formula  symmetry  case  functional  remark  work function φ [eV]  measured
LaTlI  -  neutral vacant La site in a sheet, simulation box of 24 atoms  r²SCAN  doubtful  4.18  -
Ti2Ni3Si4  Cmce  (110) surface, 4.7 Å film  r²SCAN  -  4.72  -
Rh3Si  I4/mcm, no. 140  (101) facet, 10.8-Å-thick slab  HSE06  -  4.87  -
BaZnGa  Pnma  (010) surface, 7.3 Å film  LDA  -  3.07  -
BaFeP  P4/nmm, no. 129  (100) facet, 11.4-Å-thick slab  r²SCAN  -  2.68  -
RuInO4  -  (001) film, ~8 Å thick, indexed on the ordered crystal's axes, outermost O replaced by S  HSE06  doubtful  6.20  -
Sc2SeS  R3m  (11-20) surface, 5.5 Å film  WC  -  3.37  -
ScGe2 (scandium digermanide)  Cmcm, no. 63  (001) facet, 9.4-Å-thick slab  HISS  -  4.16  -
NiCuZnAl  P4mm, no. 99  (110) facet, 6.1-Å-thick slab  r2SCAN+rVV10  -  4.83  -
ScPdIn2  Cmcm, no. 63  (001) facet, 10.9-Å-thick slab  HSE06  doubtful: the differences between the cells may be largely numerical noise or rounding  3.93  -
Rh3Ni  Pmmm, no. 47  (110) facet, 4.3-Å-thick slab  LDA  doubtful  5.34  -
Ni2AuSn2Sb2  R-3m, no. 166  (0001) facet, 8.8-Å-thick slab  LDA  -  4.62  -
Ti4CuAl3  R3m, no. 160  (11-20) facet, 4.3-Å-thick slab  r²SCAN  -  3.82  -
GdCu2Ge2  I4/mmm, no. 139  (100) facet, 6.0-Å-thick slab  HSE06  -  4.24  -
Co2NiAl  I-4m2  (100) surface, 9.1 Å film  PBEsol  -  4.79  -
WPt3Ni  -  (010) film, ~14 Å thick, indexed on the ordered crystal's axes, outermost Pt replaced by Pd  LDA  -  4.90  -
TiMoC  -  (11-20) film, about 8 Å thick  PBEsol  -  3.42  -
MnAlSi  Pnma, no. 62  (010) facet, 9.1-Å-thick slab  LDA  -  4.27  -
Mo6Ni7  R-3m  (10-11) surface, 8.0 Å film  PBEsol  -  4.54  -
Ta2WMoC4  P3m1, no. 156  (11-20) facet, 7.4-Å-thick slab  HSE06  -  4.24  -
ZrGa2Al  I-4m2  (100) surface, 5.8 Å film  PBEsol  -  4.14  -
B19 TiAu  -  (100) facet, 13.8-Å-thick slab  HSE12s  doubtful: the cells may be in different spin or electronic states, so their differences needn't come from the stated change  4.00  -
RhCo3  Pm-3m, no. 221  (311) facet, 4.3-Å-thick slab  r²SCAN  -  4.65  -
PtPd2Te6  R-3, no. 148  (10-10) facet, 8.1-Å-thick slab  r²SCAN  -  4.86  -
Ti4Nb3  I4/mmm  (110) surface, 9.2 Å film  HISS  -  4.71  -
V2S  P4/nmm  sheet, 1 layer  r²SCAN  -  4.34  -
Y3Rh2NiIn3  P-62m, no. 189  (10-10) facet, 12.8-Å-thick slab  r²SCAN  -  3.35  -
WSi  P4/nmm, no. 129  (100) facet, 11.0-Å-thick slab  mBEEF  -  4.42  -
Au2Cu3In  P-62m, no. 189  (10-10) facet, 4.2-Å-thick slab  optPBE-vdW  -  4.86  -
Ta4GaGeC2  P-6m2  (11-20) surface, 4.7 Å film  PBEsol  doubtful: the k-mesh, or the interpolation on it, may be too coarse  4.08  -
Pt4NiAu  P4/mmm  (101) surface, 10.7 Å film  mBEEF  -  5.22  -
1T''-vanadium ditelluride  -  sheet, layer count 1  rMS-RPBEl  -  4.78  VTe2 (P-3m1): work function 4.7 eV (film, 1 layer, (001) face, 300 K, synchrotron photoemission)